{"compound": "SrAl2O4", "space_group": "P21", "system": "-1.5% biaxial strain in the (100) plane, other dimensions held", "method": "HSE06", "calculated bandgap [eV]": 6.14, "experimental value": "unstrained SrAl2O4 (P21): band gap 6.5 eV"}